In the lab, EuF2 (Fm-3m) shows a volume of 16.23 Å³/atom (diffraction). At the RPBE level, cubic EuF2 shows a volume of 18.0 Å³/atom. In experiments on HoCoO3 (Pnma), the volume is 10.27 Å³/atom (diffraction). According to revPBE+D3, orthorhombic HoCoO3 has a volume of 10.2 Å³/atom. In the lab, TiOs (Pm-3m) shows a volume of 14.47 Å³/atom (diffraction). According to optB88-vdW, B2 TiOs has a volume of 14.8 Å³/atom. When K3Nb2AsSe11 (Cc) is measured, the volume is 27.76 Å³/atom (diffraction). At the B3LYP level, K3Nb2AsSe11 (Cc, No. 9) (remark: it relaxed far from the starting structure) shows a volume of 32.4 Å³/atom. Measurements on CuInTe2 (I-42d) find a volume of 29.33 Å³/atom (diffraction). According to vdW-DF2, CuInTe2 (I-42d, No. 122) has a volume of 34.5 Å³/atom. Experimentally, CdO (Fm-3m) has a volume of 12.95 Å³/atom (diffraction). At the r²SCAN+D4 level, B1 CdO shows a volume of 12.9 Å³/atom. When Ba3V4O13 (C2/c) is measured, the volume is 16.68 Å³/atom (diffraction). According to PBEsol, Ba3V4O13 (C2/c) has a volume of 16.6 Å³/atom. When AsSeI (P21/c) is measured, the volume is 30.09 Å³/atom (diffraction). At the r²SCAN+rVV10 level, AsSeI (P2_1/c, No. 14) shows a volume of 30.1 Å³/atom. Experimentally, CuAlSe2 (I-42d) has a volume of 21.54 Å³/atom (diffraction). According to PBE+D3, chalcopyrite CuAlSe2 has a volume of 21.4 Å³/atom. Experiment gives Fe3C (Pnma) a volume of 9.66 Å³/atom (4 K, diffraction). At the rVV10 level, cementite (Fe3C) shows a volume of 9.6 Å³/atom. As measured, Bi6Cu3S10I (Pnma) has a volume of 23.98 Å³/atom (296 K, diffraction). According to r²SCAN+rVV10, Bi6Cu3S10I (Pnma, No. 62) has a volume of 23.6 Å³/atom. According to PBEsol, B2 ScAl (Pm-3m) has a volume of 18.7 Å³/atom.